Simulation summary

At the PET-OMAD-S (machine-learned potential) level, R-phase NiTi in P-3, #147 ((0001) in-plane biaxial strain of -2%) shows a volume of 12.9 Å³ per atom. In experiments on unstrained NiTi (P-3), the volume is 13.66 Å³/atom (diffraction).
At the r²SCAN level, VNi7Ge2 in I4/mmm, #139 shows a volume of 12.3 Å³ per atom.
At the MACE-MPA-0+D3(BJ) (machine-learned potential) level, La3Y2GaO9 in P3m1 shows a volume of 14.3 Å³ per atom.
At the r²SCAN level, Cs2PdZnBr6 in I4/mmm shows a volume of 32.9 Å³ per atom.
At the HSE level, Mo2IrAg2Pt3 in Pmm2, #25 (-2% [001] uniaxial strain) shows a volume of 15.2 Å³ per atom.
At the GGA-PBEsol level, NiO in P3m1, #156 shows a volume of 10.7 Å³ per atom. Experiment gives NiO (Fm-3m) a volume of 9.12 Å³/atom (diffraction).
At the r²SCAN level, Na2AlNiO4 in P2/m (at 6 GPa) (remark: not the ground state) shows a volume of 9.2 Å³ per atom.
According to r²SCAN, MgCd2Te3 in C222, #21 (C222 chemical order, 13% hetero-pairs) has a volume of 31.0 Å³ per atom.
According to GGA-PBEsol, Co9AgCu2 in P-1, #2 has a volume of 11.1 Å³ per atom.
According to GGA-PBEsol, NaLiB2C2 in P-6m2, #187 (+3% [0001] uniaxial strain) has a volume of 8.7 Å³ per atom.
According to HSE, VCu3 in P63/mmc, #194 (remark: not the ground state) has a volume of 13.2 Å³ per atom.
At the r²SCAN level, Pd2Ge in P4/nmm, #129 shows a volume of 15.5 Å³ per atom.